Calculated properties

crystal	symmetry	case	method	remark	result	measured
rhombohedral Sr₂LiO₂I	R3̄m	-	MGGAC	-	reciprocal of the direction-averaged inverse hole effective mass 0.707 m0	-
tetragonal CsCo₂Se₂	I4/mmm	-	LDA	-	net magnetic moment μ 0.28 Bohr magnetons per atom	-
LaIrGa5	P4/mmm	-	PET-OMat-S (machine-learned potential)	without LO-TO splitting	highest-frequency Γ mode without LO–TO splitting 212 cm⁻¹	-
SrGaSiH	P3m1	-2.4% biaxial strain in the (10-10) plane	HSE06	-	V/N 18.1 Å3/atom	unstrained SrGaSiH (P3m1): volume = 19.00 Å³/atom (diffraction)
monoclinic WAu₂Ni₂	C2/m	-	r2SCAN	-	D(E) averaged from about 0.2 eV below to about 0.2 eV above E_F 0.387 states/eV per atom	-
orthorhombic ordered In₀.₅Al₀.₅N	Pca2₁	-	PBEsol	-	reciprocal of the direction-averaged inverse hole effective mass 0.581 m0	-
monoclinic KYSiSe₂S₂	P2₁	-	r2SCAN	-	reciprocal of the direction-averaged inverse hole effective mass 1.620 m0	-
orthorhombic C₂Si₃	Imma	under 3 GPa	OFR2	-	D(E) averaged from about 0.2 eV below to about 0.2 eV above E_F 0.180 states/eV per atom	-
rhombohedral Cd₃Sn₂SSe₄	R3m	-	MACE-MPA-0 (machine-learned potential)	-	V/N 32.0 Å3/atom	-
orthorhombic Ti₂Rh₂Co₂ZnAl	Pmmm	-	r2SCAN	-	D(E) averaged from about 0.4 eV below to about 0.4 eV above E_F 0.573 states/eV per atom; total-energy difference E − E(ordered P4̄m2) 5.106 meV per atom	-
trigonal Pb₂Ge₃C	P3m1	-	MACE-MPA-0 (machine-learned potential)	-	heat of formation 0.55 eV per atom	-
monoclinic C₂₀H₈Cl₄N₂	P2₁/c	under 3 GPa	r2SCAN+D3(BJ)	-	longest center-to-vertex distance in the Cl coordination polyhedron 1.714 Å; volumetric strain -13.26 %	-
211 MAX phase Nb₂AlC	-	-	optB86b-vdW	-	D(E) averaged from about 0.2 eV below to about 0.2 eV above E_F 0.404 states/eV per atom	-
orthorhombic Mg₂HgS₂Te	Imm2	-	r2SCAN	-	computed direct band gap 1.594 eV	-
Pb2TeS	P4/mmm	-	AM05	-	V/N 30.4 Å3/atom	-
rhombohedral Cd₂Zn₃Se₃Te₂	R3m	-	SevenNet-0 (machine-learned potential)	-	V/N 28.4 Å3/atom	-